First-principles data

| compound | symmetry | case | method | remark | result | measured |
|---|---|---|---|---|---|---|
| aluminium niobate (AlNbO4) | No. 115 | at 8 GPa | GW (G0W0 from PBE) | - | calculated Eg^dir 3.575 eV | - |
| CdHgSSe | No. 156 | uniaxial [11-20] strain of -0.75% | LDA | - | volume per atom 25.6 Å³ per atom | - |
| Mo3ReS6Se2 | No. 156 | +4.5% biaxial strain in (0001), no Poisson relaxation | GFN1-xTB (tight binding) | doubtful: it relaxed to a cell whose proportions differ from the given one's by over 8% | calculated band gap 0.00 eV | - |
| CaPd5 | No. 191 | +1.6% biaxial strain in (0001), no Poisson relaxation | PBE | - | electronic density of states near the Fermi level (within about 0.2 eV) 0.973 states/eV per atom; strain energy Es 7.057 meV per atom; avg. in-plane stress (+ = tension) 3.596 GPa | - |
| HfTi3O8 | Cmmm | -1.5% biaxial strain in the (010) plane | PBE | - | volume per atom 10.9 Å³ per atom | - |
| CoNiBr4 | - | freestanding sheet | HSE03 | - | net magnetic moment μ 0.83 Bohr magnetons per atom | - |
| PdSe2 | Pa-3 | -1.5% biaxial strain in the (111) plane, other dimensions held | PBEsol | - | electronic density of states near the Fermi level (within about 0.4 eV) 0.555 states/eV per atom | - |
| InGaO3 | Cm | - | SCAN | - | volume per atom 15.0 Å³ per atom | InGaO3 (P63/mmc): volume = 11.42 Å³/atom (diffraction) |
| cubic perovskite barium titanium oxide | - | uniaxial [110] strain of +1% | LDA | - | calculated Eg^dir 1.786 eV | unstrained BaTiO3 (Pm-3m): band gap = 3.41 eV (thermal gap from high-temperature equilibrium conductivity (above 600 C), conductivity minimum vs PO2) |
| In3Al3N2P4 | No. 156 | - | MACE-MPA-0 (machine-learned potential) | - | lowest ω_opt(Γ) (< 0 if imaginary) 39.98 cm-1 | - |
| TiAu2 | No. 139 | +1.6% equibiaxial strain in (001) | PBEsol | - | lowest ω_opt(Γ) (< 0 if imaginary) 113.8 cm-1 | - |
| Na2HgO2 | No. 139 | [100], [001] shear strain component = +2.4% | LDA | doubtful; without LO-TO splitting | maximum zone-center phonon frequency (no LO-TO splitting) 649 cm-1 | - |
| Mg2Zn3CdO6 | No. 8 | - | PBEsol | - | minimum first-shell distance around Cd 2.160 angstrom; longest Cd bond length in the first coordination shell 2.175 angstrom | - |
| hafnium germanate (HfGeO4) | No. 115 | at 3 GPa | PBEsol | - | calculated band gap 1.01 eV | - |
| C | R-3m | -1.2% biaxial strain in the (0001) plane | rev-vdW-DF2 | - | lattice strain perpendicular to the (0001) planes -0.309 % | - |
| alpha-quartz SiO2 | P3221 | +1% biaxial strain in the (0001) plane | LAK | - | calculated Eg^dir 6.766 eV | unstrained SiO2 (P42/mnm): optical gap = 8.75 eV (single crystal, 290 K, optical absorption threshold) |
| α-NaFeO2-type LISe | - | - | PET-OMAD-S (machine-learned potential) | - | ΔE relative to Pna21 27.33 meV per atom | - |
| ordered Ga0.25Sc0.75N | No. 47 | - | rSCAN | - | volume per atom 11.0 Å³ per atom | - |
| Cu2InAlO4 | No. 164 | - | PBEsol | - | bulk modulus B0 151 GPa | - |
| WTeReO9 | No. 156 | - | r²SCAN | doubtful: the average over energy may be far from the value at the Fermi level itself, and can even change the other way | electronic density of states near the Fermi level (within about 0.4 eV) 0.249 states/eV per atom | - |
| rocksalt zirconium mononitride | No. 225 | uniaxial [001] strain of -0.8% | PBE | - | lowest ω_opt(Γ) (< 0 if imaginary) 474.7 cm-1 | - |
| barium aluminum tantalate (Ba2AlTaO6) | No. 225 | - | HSE06 | - | calculated Eg^dir 5.205 eV | - |
| monoclinic lithium carbonate | - | +2.4% biaxial strain in (001), no Poisson relaxation | HSE06@PBE | - | calculated band gap 7.16 eV | unstrained Li2CO3 (C2/c): optical gap = 7.5 eV (roughly, between 7.1 and 7.6 eV by the onset's assumed shape, at 295 K, by reflection electron energy loss spectroscopy) |
| cubic SrHfO3 | Pm-3m | at 4 GPa | rSCAN | - | effective mass of electrons 0.47 m_0 | - |